Calculated properties

[r2SCAN+D3(BJ)] germanium disulphide (space group Ibam), (001) in-plane biaxial strain of +2.4%: volume = 27.1 Å³ per atom; vs experiment: unstrained GeS2 (I-42d): volume = 22.88 Å³/atom (diffraction)
[EAM (force field)] TiTaCo8Cu2 (space group R3m), -3% uniaxial strain along [0001]: volume = 12.4 Å³ per atom
[PET-MAD-S 1.6 (machine-learned potential)] Hf₃Al₃C₅ (space group P6₃/mmc): volume = 11.9 Å³ per atom
[PBE+D3] Cd₂SSe (space group R3̄m), (0001) in-plane biaxial strain of -0.8%: volume = 21.5 Å³ per atom
[PET-MAD-S 1.6 (machine-learned potential)] K₂TaNbO₆ (space group P4/mmm), (110) in-plane biaxial strain of +0.5%: volume = 12.9 Å³ per atom
[PET-OMat-S (machine-learned potential)] Ti3PtSi4 (space group Pm), +2% uniaxial strain along [001]: volume = 15.1 Å³ per atom
[r2SCAN meta-GGA] Ga₄SbAs₃ (space group P3m1): volume = 24.3 Å³ per atom
[EAM (force field)] W (space group P63/mmc): volume = 14.5 Å³ per atom; vs experiment: W (Im-3m): volume = 15.85 Å³/atom (298 K, diffraction)
[PET-OMat-S (machine-learned potential)] NbZr₂O₆ (space group P3̄m1): volume = 11.0 Å³ per atom
[DFT-LDA] ScGa₂AlS₆ (space group R3): volume = 18.1 Å³ per atom
[DFT (PBEsol)] α-trilithium nitride, (0001) in-plane biaxial strain of +1%: volume = 11.1 Å³ per atom; vs experiment: unstrained Li3N (P6/mmm): volume = 11.36 Å³/atom (diffraction)
[PBEsol+D3] MgZnO₂ (space group R3̄m): volume = 9.4 Å³ per atom
[PET-OMat-S+D3(BJ) (machine-learned potential)] InGa5Al2As8 (space group Cm): volume = 23.6 Å³ per atom
[DFT (PBEsol)] CaSrFeBiO₆ (space group F4̄3m) (remark: not the ground state): volume = 13.1 Å³ per atom
[rev-vdW-DF2] CsRbSbTlCl₆ (space group F4̄3m): volume = 36.1 Å³ per atom
[DFT (PBEsol)] orthorhombic dicobalt phosphide, (100) in-plane biaxial strain of +2.4%: volume = 10.3 Å³ per atom; vs experiment: unstrained Co2P (Pnma): volume = 10.92 Å³/atom (diffraction)
[DFT (PBEsol)] Ga5BP6 (space group P3m1): volume = 18.7 Å³ per atom
[PBE+U+D3(BJ)] AgCu₃O₂ (space group R3̄m): volume = 14.2 Å³ per atom
[MACE-MPA-0 (machine-learned potential)] SiSn (space group R3m): volume = 27.3 Å³ per atom
[PET-OMat-S (machine-learned potential)] paraelectric lithium metaniobate (space group R3̄c), under an applied pressure of 3 GPa: volume = 10.8 Å³ per atom; vs experiment: LiNbO3 (R-3c) at ambient pressure: volume = 10.29 Å³/atom (diffraction)
[MACE-MPA-0 (machine-learned potential)] FeCo2Ni3 (space group P2/m), +1% biaxial strain in the (001) plane: volume = 11.3 Å³ per atom
[DFT (PBE)] AlBP₂ (space group Pm): volume = 16.2 Å³ per atom
[PET-OMAD-S (machine-learned potential)] KLiPdBr4 (space group Pmmm): volume = 28.6 Å³ per atom
[DFT (PBE)] TiSi₂C₃ (space group I4̄m2), (001) in-plane biaxial strain of +1%: volume = 11.5 Å³ per atom
[MACE-MPA-0 (machine-learned potential)] CdTiO₂Te (space group P4/mmm): volume = 18.0 Å³ per atom
[optB88-vdW] wurtzite magnesium telluride, (0001) in-plane biaxial strain of +0.75%: volume = 34.8 Å³ per atom; vs experiment: unstrained MgTe (P63mc): volume = 32.42 Å³/atom (diffraction)
[PET-OMat-S (machine-learned potential)] magnesium scandium sulfide thiospinel, (001) in-plane biaxial strain of +3%: volume = 22.3 Å³ per atom; vs experiment: unstrained MgSc2S4 (Fd-3m): volume = 21.43 Å³/atom (diffraction)
[r2SCAN meta-GGA] GeSiO₄ (space group P6₃), under an applied pressure of 3 GPa: volume = 15.4 Å³ per atom
[DFT (PBE)] Ti2CdC2 (space group P4mm), at 10 GPa: volume = 15.3 Å³ per atom
[PBEsol+D3(BJ)] InGa₃Se₃S (space group P3m1): volume = 23.4 Å³ per atom
[r2SCAN meta-GGA] Ti₂GeSi₃ (space group Aem2): volume = 14.6 Å³ per atom
[DFT (PBE)] TaNbAsP (space group Pc): volume = 16.8 Å³ per atom